- trigonal ZnHgS2 (space group P3m1, trigonal), lattice parameters set to CdZnS2 values: GGA-PBE avg. NN distance rNN 2.401 Å, Hg-site bond length averaged over the 4 nearest neighbours 2.543 Å
- orthorhombic Cd2Ca (space group Imma, orthorhombic): LDA density of states within about 0.2 eV of the Fermi energy 0.621 states/eV per atom
- orthorhombic In3PAsSb (space group Imm2, orthorhombic): PET-OMAD-S+D3(BJ) (machine-learned potential) volume per atom 28.3 Å^3/atom
- trigonal Al2InAs3 (space group P3m1, trigonal): GGA-PBE (remark: doubtful) density of states within about 0.2 eV of the Fermi energy 0.407 states/eV per atom
- trigonal In6N5P (space group P3m1, trigonal): PET-MAD-S 1.6 (machine-learned potential) (remark: without LO-TO splitting) highest Γ-point phonon frequency 576 cm-1
- MnS (space group F-43m), at 2 GPa: r²SCAN (remark: doubtful: it includes the strain energy of another functional's geometry) enthalpy difference with respect to the NiAs-type structure -317.5 meV per atom
- MoVS4, 2D sheet: GGA-PBEsol work function Φ 5.99 eV
- tetragonal Sn4PbTe5 (space group I4/mmm, tetragonal), biaxial ε∥ = +1%, (100) plane: LDA strain-induced change in total energy 1.949 meV per atom, mean biaxial stress (tension positive) 0.970 GPa
- monoclinic PbZrSr2O6 (space group C2/m, monoclinic): LDA hole conductivity effective mass (directional harmonic mean) 2.224 mₑ
- monoclinic Mn4LaRbAs4 (space group C2/m, monoclinic): WC maximum site-projected spin moment 3.410 μB
- fluorite-type cobalt disilicide (space group Fm-3m, cubic): AM05+SOC density of states within about 0.2 eV of the Fermi energy 0.339 states/eV per atom, ⟨vF⟩ 7.601 10⁵ m/s
- orthorhombic AlB7P8 (space group Imm2, orthorhombic): optB88-vdW volume per atom 17.6 Å^3/atom
- cubic ScLiTl2F6 (space group Fm-3m, cubic), under 6 GPa: r²SCAN electron band mass 0.41 mₑ
- trigonal AlInN2 (space group P3m1, trigonal), +2% uniaxial strain parallel to [0001]: LDA volume per atom 12.8 Å^3/atom
- SnGeSeTe (space group R3m): rVV10 (remark: without LO-TO splitting) highest Γ-point phonon frequency 163 cm-1
- orthorhombic SnHfPb2O6 (space group Pmm2, orthorhombic), +1.6% uniaxial strain parallel to [100]: GGA-PBEsol calculated band gap 2.31 eV
- tetragonal ScInN2 (space group P-4m2, tetragonal): PET-OMAD-S (machine-learned potential) (remark: without LO-TO splitting) highest Γ-point phonon frequency 585 cm-1
- rhombohedral cobalt monoaluminide (space group R-3m, rhombohedral), biaxial ε∥ = +2%, (0001) plane: MACE-MPA-0 (machine-learned potential) volume per atom 12.5 Å^3/atom
- monoclinic MoWNbS6 (space group Cm, monoclinic), biaxial ε∥ = -1%, (100) plane: PBE+D3(BJ) maximum first-shell W–neighbour separation r_max 2.409 Å, relative change in the (100) interplanar spacing 0.807 %
- triclinic Sb4SeTe5 (space group P1, triclinic), biaxial ε∥ = +1%, (100) plane: r2SCAN+D3(BJ) maximum first-shell Sb–neighbour separation r_max 3.230 Å, relative change in the (100) interplanar spacing -0.479 %
- tetragonal FeCaO2 (space group P4/mmm, tetragonal): GGA-PBEsol volume per atom 11.3 Å^3/atom; vs experimental value: volume 12.69 Å³/atom (diffraction)
- trigonal Zn5HgSTe5 (space group P3m1, trigonal): GGA-PBEsol shear modulus (VRH average) 20.75 GPa, aggregate Young's modulus Y (VRH) 54.71 GPa, elastic stiffness c11 76.59 GPa, elastic stiffness c12 38.02 GPa, elastic stiffness c13 30.95 GPa, elastic stiffness c33 99.97 GPa
- orthorhombic Al2PAs (space group Pmn2_1, orthorhombic): r²SCAN shear modulus (VRH average) 48.66 GPa, aggregate Young's modulus Y (VRH) 122.3 GPa, Poisson's ratio (Hill) 0.256, empirically estimated Vickers hardness 7.348 GPa, longitudinal sound speed in the polycrystalline material 6.957 km s⁻¹
- cubic nickel diselenide (space group Pa-3, cubic), biaxial ε∥ = +3%, (111) plane: GGA-PBEsol lattice parameter a 5.903 Å, ρ_calc 7.012 g/cm^3, avg. NN distance rNN 2.423 Å, shortest Se nearest-neighbour distance 2.408 Å, maximum first-shell Se–neighbour separation r_max 2.575 Å, relative change in the (111) interplanar spacing -2.576 %; vs experimental value: unstrained NiSe2 (Pa-3): density 6.7948 g/cm³ (300 K); unstrained NiSe2 (pyrite type, Pa-3): a = 5.95 Å